DFT results

Compound  Symmetry  lab value  Theory  Polycrystalline P-wave velocity V$_{P}$ [km s⁻¹]  Polycrystalline transverse sound velocity [km s⁻¹]  Θ$_{D}$ (elastic) [K]
Ru$_{2}$LaAs$_{2}$  I4/mmm  -  PBE, from the elastic constants  4.50  2.48  298
Ag$_{2}$HgBr$_{4}$ (silver tetrabromomercurate(II))  Cmmm  -  PBEsol, from the elastic constants  2.62  1.20  136
Al$_{5}$CuTi$_{2}$  P4/mmm  -  r²SCAN, from the elastic constants  7.69  4.69  625
TcZn2O4  Imm2  -  r²SCAN, from the elastic constants  6.25  3.07  460
Ni$_{2}$LaGe$_{2}$  I4/mmm  Debye temperature = 297 K (ThCr2Si2-type body-centred tetragonal, ceramic, calorimetric, low-temperature heat capacity)  r²SCAN+rVV10, from the elastic constants  4.74  2.33  298
cubic perovskite BaRuO3  Pm-3m  -  r²SCAN, from the elastic constants  6.48  3.69  520
Mg$_{4}$BaGeAs$_{2}$  P4/mmm  -  r²SCAN+rVV10, from the elastic constants  4.50  2.46  269
Be$_{2}$CaN$_{2}$  I4/mmm  -  r²SCAN, from the elastic constants  9.14  5.16  772
BeB2  R3m  BeB2 (P6/mmm): longitudinal speed of sound = 12.8 km/s (ceramic, contains a small amount of Be2B, sample density 2.25 g/cm3), transverse speed of sound = 8.28 km/s (ceramic, contains a small amount of Be2B, sample density 2.25 g/cm3)  PBE, from the elastic constants  11.89  7.31  1064
YCuTe2  P3m1  -  r²SCAN, from the elastic constants  3.86  2.10  227
SnPdTl$_{2}$S$_{4}$  I4/mcm  -  r²SCAN+rVV10, from the elastic constants  2.95  1.52  168
IrThSi  I4$_{1}$md  -  PBE, from the elastic constants  3.99  1.62  197
In$_{5}$IrLu  P4/mmm  -  PBE, from the elastic constants  3.41  1.74  203
BiPbK  P6$_{3}$mc  -  r²SCAN+rVV10, from the elastic constants  2.36  1.33  129
SnTlSbSe$_{3}$  P6$_{3}$  -  r²SCAN+rVV10, from the elastic constants  2.53  1.25  133
CaIBr (calcium bromide iodide)  Pnma  -  r²SCAN+rVV10, from the elastic constants  2.96  1.60  160
epsilon-hafnium(II) hydride  I4/mmm  -  r²SCAN, from the elastic constants  4.01  1.45  234
ZnBe2N2  I4/mmm  -  r²SCAN+rVV10, from the elastic constants  7.34  3.19  303
Na3Mn2SbO6  C2/m  -  r²SCAN+U, from the elastic constants  6.17  3.54  511
ZnAu$_{3}$  P4/mbm  -  r²SCAN, from the elastic constants  3.16  1.11  142
VZnAgO$_{4}$  Pc  -  PBEsol, from the elastic constants  3.80  1.72  231